Calculated properties

When perovskite KMgF3 (No. 221) is calculated with BEEF-vdW, the calculated bandgap energy is 7.16 eV.
When 1T-FeI2 is calculated with HSE06+D3 (remark: D3 may have made this false), the calculated bandgap energy is 2.29 eV.
When CdCr2S4 thiospinel (at the r2SCAN geometry) is calculated with LC-ωPBE, the calculated bandgap energy is 6.70 eV. Measurements on it find an optical gap of 1.57 eV (optical absorption edge at room temperature).
We ran r2SCAN0 on Cs3Sb2I9 (No. 164) and found that its calculated bandgap energy is 2.68 eV. Experiment gives it a band gap of 2.05 eV (layered perovskite).
We ran BLYP on Cd12Ge17B8O58 (No. 81) and found that its calculated bandgap energy is 1.78 eV. Measurements on Cd12Ge17B8O58 (phase not stated) find a band gap of 4.27 eV (powder).
When Rb2In2(Te4O10)(TeO3)2 (No. 2) (at the r2SCAN geometry) is calculated with PBEsol with ACBN0's U's, the calculated bandgap energy is 3.83 eV.
We ran B3LYP on AsI3 (No. 148) (after r2SCAN+rVV10 structural relaxation) (remark: it relaxed far from the starting structure) and found that its calculated bandgap energy is 3.22 eV. When it is measured, the band gap is 2.31 eV (90 K, indirect, optical absorption).
We ran r2SCANh on B1 YbTe and found that its calculated bandgap energy is 0.56 eV. In the lab, YbTe (Fm-3m) shows a band gap of 1.7 eV (lower end of a quoted experimental range).
We ran B3LYP on CsLu7Se11 (No. 64) and found that its calculated bandgap energy is 2.96 eV.
When Cs3Bi2I6Cl3 (No. 164) is calculated with r2SCAN, corrected for spin-orbit coupling, the calculated bandgap energy is 1.64 eV. Measurements on it find a band gap of 2.07 eV.
We ran BEEF-vdW on AuI (P42/ncm) (remark: it relaxed far from the starting structure) and found that its calculated bandgap energy is 2.56 eV.
We ran revTPSS on Bi2ZnB2O7 (No. 32) and found that its calculated bandgap energy is 2.51 eV. When Bi2ZnB2O7 (phase not stated) is measured, the band gap is 3.03 eV.
When γ-Ge3N4 (Fd-3m) is calculated with r2SCAN0, the calculated bandgap energy is 4.59 eV.
We ran PBE on rock-salt BaS and found that its calculated bandgap energy is 2.23 eV. Experimentally, it has a band gap of 3.81 eV (an indirect gap, at an unstated temperature).
When corundum-type Mg4Ta2O9 (at the r2SCAN geometry) is calculated with LAK, the calculated bandgap energy is 5.04 eV.
We ran PBE0 on NaInTe2 (No. 140) and found that its calculated bandgap energy is 2.05 eV.
When chalcopyrite CuAlTe2 is calculated with r2SCAN, the calculated bandgap energy is 1.60 eV. In the lab, CuAlTe2 (I-42d) shows a band gap of 2.06 eV (approximate).
When mixed-valence perovskite CsAuBr3 (after r2SCAN+rVV10 structural relaxation) is calculated with HSE06, the calculated bandgap energy is 0.74 eV. When it is measured, the band gap is 1.6 eV.
We ran LDA on CsIO3 (No. 160) and found that its calculated bandgap energy is 2.47 eV. When it is measured, the band gap is 4.2 eV (powder).
We ran G0W0@r2SCAN with spin-orbit coupling on CuMnO2 (No. 12) (lattice parameters and atomic positions from r2SCAN+U) and found that its calculated bandgap energy is 1.52 eV.
When Ba3ThSe7 (Imm2) is calculated with r2SCANh, the calculated bandgap energy is 1.86 eV.
When Ba2YInSe5 (No. 36) (after r2SCAN+rVV10 structural relaxation) is calculated with r2SCAN with its own U and V, the calculated bandgap energy is 1.62 eV. In the lab, it shows a band gap of 2.31 eV (powder, diffuse reflectance).
When CdI2-type GeI2 (P-3m1) is calculated with HSE06, the calculated bandgap energy is 2.65 eV. As measured, it has a band gap of 2.59 eV (optical measurement).
When monoclinic GeP (C2/m) is calculated with HSE06 (remark: it relaxed far from the starting structure), the calculated bandgap energy is 1.85 eV. Measurements on it find a band gap of 0.9 eV.
When carobbiite (KF) is calculated with HSE06+D3, the calculated bandgap energy is 8.43 eV. When it is measured, the band gap is 11.0 eV (NaCl structure, approximate value).
When Mn2ZnAs2 (P-3m1) (on the r2SCAN structure) is calculated with G0W0@r2SCAN with spin-orbit coupling, the calculated bandgap energy is 0.85 eV.
We ran PBE0 on demicheleite-(Cl) (BiSCl) (Pnma) (on the r2SCAN+rVV10 structure) (remark: it relaxed far from the starting structure) and found that its calculated bandgap energy is 3.23 eV. In experiments on BiSCl (Pnma), the band gap is 1.9 eV (powder).
When Na2Ta4O11 (R-3c) is calculated with PBE, the calculated bandgap energy is 3.52 eV. As measured, Na2Ta4O11 (R-3c) has a band gap of 4.1 eV (powder, UV-vis diffuse reflectance).
We ran HSE06+D3 on Zn2Mo3O8 (No. 186) and found that its calculated bandgap energy is 3.00 eV. Measurements on Zn2Mo3O8 (P63mc) find a band gap of 1.75 eV (polar hexagonal A2Mo3O8 (kamiokite type), single crystal, optical transmittance).
When beta-Ag2MoO4 is calculated with B3LYP, the calculated bandgap energy is 3.94 eV. As measured, it has an optical gap of 3.38 eV (the highest of five samples, the lowest being 3.30 eV, at an unstated temperature, by diffuse reflectance, on a powder).
We ran G0W0@PBE on rock-salt RbBr (No. 225) (after r2SCAN+rVV10 structural relaxation) and found that its calculated bandgap energy is 7.13 eV. In experiments on it, the optical gap is 6.6 eV (lowest absorption peak).
When rhombohedral S (No. 148) is calculated with r2SCANh, the calculated bandgap energy is 3.06 eV. In the lab, S (Fddd) shows a band gap of 2.65 eV (298 K).